Computed values

* B<sub>6</sub>NSb<sub>5</sub> in P3m1: DFT (LDA) average DOS within approximately ±0.4 eV of the Fermi level 0.105 states/eV per atom
* TaMo<sub>3</sub>S<sub>8</sub> in Pmm2, -0.8% uniaxial strain parallel to [001]: GFN1-xTB (tight binding) (remark: doubtful: it relaxed to a cell whose proportions differ from the given one's by over 8%) average DOS within approximately ±0.4 eV of the Fermi level 0.295 states/eV per atom, total energy per atom referenced to zero strain 0.521 meV per atom, uniaxial tensile stress (negative in compression) -1.180 GPa
* PtPdNi<sub>2</sub>Si<sub>4</sub> in Pm, biaxially strained by +2.4% in the (100) plane: DFT-PBE average DOS within approximately ±0.4 eV of the Fermi level 0.306 states/eV per atom
* Si<sub>3</sub>C in P3m1: GFN1-xTB (tight binding) average DOS within approximately ±0.4 eV of the Fermi level 0.113 states/eV per atom
* HfTi<sub>5</sub>N<sub>6</sub> in P-1, biaxially strained by -1.2% in the (100) plane: DFT-PBE (remark: doubtful: it relaxed to a cell whose proportions differ from the given one's by over 8%) average DOS within approximately ±0.4 eV of the Fermi level 0.402 states/eV per atom, total energy per atom referenced to zero strain 5.771 meV per atom, mean in-plane stress (negative in compression) -8.134 GPa
* PdPtGeSi in Pm, -1.2% uniaxial strain parallel to [001]: DFT-r2SCAN average DOS within approximately ±0.4 eV of the Fermi level 0.249 states/eV per atom, total energy per atom referenced to zero strain 1.263 meV per atom, uniaxial tensile stress (negative in compression) -2.214 GPa
* NbRe3S4Se4 in Pm: DFT-r2SCAN average DOS within approximately ±0.4 eV of the Fermi level 0.195 states/eV per atom
* Si<sub>11</sub>C in Pm: DFT-PBEsol average DOS within approximately ±0.4 eV of the Fermi level 0.072 states/eV per atom
* TiV<sub>3</sub>O<sub>8</sub> in P2/m, +1% equibiaxial strain in (001), other strain components zero: DFT-r2SCAN average DOS within approximately ±0.4 eV of the Fermi level 0.410 states/eV per atom, degree of spin polarisation around E<sub>F</sub> 99.76 %, maximum spin magnetic moment on a single atom 1.318 μB, total energy per atom referenced to zero strain 3.108 meV per atom, mean in-plane stress (negative in compression) 5.371 GPa
* Hf<sub>2</sub>Se<sub>3</sub>Te in P-3m1, P-3m1 ordering, 12% unlike pairs: rev-vdW-DF2 average DOS within approximately ±0.4 eV of the Fermi level 0.164 states/eV per atom
* TeSO<sub>6</sub> in I4/mmm, under 7.5 GPa: DFT-PBE (remark: doubtful: the average over energy may be far from the value at the Fermi level itself, and can even change the other way) average DOS within approximately ±0.4 eV of the Fermi level 0.661 states/eV per atom
* Ni<sub>12</sub>CdAl<sub>3</sub> in P4/mmm: DFT-PBEsol average DOS within approximately ±0.4 eV of the Fermi level 0.971 states/eV per atom, degree of spin polarisation around E<sub>F</sub> -35.69 %, maximum spin magnetic moment on a single atom 0.334 μB
* ferberite (FeWO<sub>4</sub>), -2% uniaxial strain parallel to [001]: DFT-PBEsol average DOS within approximately ±0.4 eV of the Fermi level 0.454 states/eV per atom, degree of spin polarisation around E<sub>F</sub> -99.50 %, maximum spin magnetic moment on a single atom 3.535 μB, total energy per atom referenced to zero strain 3.025 meV per atom, uniaxial tensile stress (negative in compression) -4.359 GPa; vs measured: unstrained FeWO4 (P2/c): ordered moment 4.75 μB (for Fe, 30 K, neutron powder diffraction)
* ZrTi<sub>5</sub>N<sub>6</sub> in C2/m, +2.4% uniaxial strain parallel to [100]: revTPSS average DOS within approximately ±0.4 eV of the Fermi level 0.412 states/eV per atom
* InAg<sub>3</sub>O<sub>2</sub> in Cmme: DFT-PBEsol average DOS within approximately ±0.4 eV of the Fermi level 0.157 states/eV per atom
* Zr2TiSnS8 in P2/m, +0.75% uniaxial strain along [100]: DFT (LDA) average DOS within approximately ±0.4 eV of the Fermi level 0.153 states/eV per atom, total energy per atom referenced to zero strain 0.504 meV per atom, uniaxial tensile stress (negative in compression) 0.966 GPa
* Ge<sub>2</sub>Si<sub>5</sub>C<sub>5</sub> in P3m1, under 0.5 GPa: rev-vdW-DF2 average DOS within approximately ±0.4 eV of the Fermi level 0.212 states/eV per atom
* Pd<sub>2</sub>TeSe<sub>3</sub> in P2<sub>1</sub>, biaxially strained by -1.5% in the (010) plane: MS2 average DOS within approximately ±0.4 eV of the Fermi level 0.551 states/eV per atom
* CsMnP in P4/nmm, AFM, alternating (001) planes: DFT (LDA) average DOS within approximately ±0.4 eV of the Fermi level 0.915 states/eV per atom, maximum spin magnetic moment on a single atom 1.497 μB; vs measured: CsMnP (P4/nmm): ordered moment 3.55 μB (for Mn, at 5 K, by neutron diffraction, on a powder)
* PdNi in Pmmn, spins alternating (010) planes: DFT-PBE (remark: doubtful) average DOS within approximately ±0.4 eV of the Fermi level 1.938 states/eV per atom
* Cu<sub>2</sub>PBr in P-6m2, under 2 GPa: PBE+D3(BJ) average DOS within approximately ±0.4 eV of the Fermi level 0.346 states/eV per atom
* Fe<sub>3</sub>C in Pnma, +1.5% equibiaxial strain in (100), other strain components zero: DFT-PBEsol (remark: doubtful) average DOS within approximately ±0.4 eV of the Fermi level 0.851 states/eV per atom, total energy per atom referenced to zero strain 6.280 meV per atom, mean in-plane stress (negative in compression) 7.624 GPa
* four-layer hexagonal BaRuO<sub>3</sub>, biaxially strained by +2% in the (0001) plane: DFT-PBEsol (remark: doubtful) average DOS within approximately ±0.4 eV of the Fermi level 0.609 states/eV per atom, total energy per atom referenced to zero strain 8.003 meV per atom
* Pt3LiPd in P21/m: DFT (LDA) average DOS within approximately ±0.4 eV of the Fermi level 0.856 states/eV per atom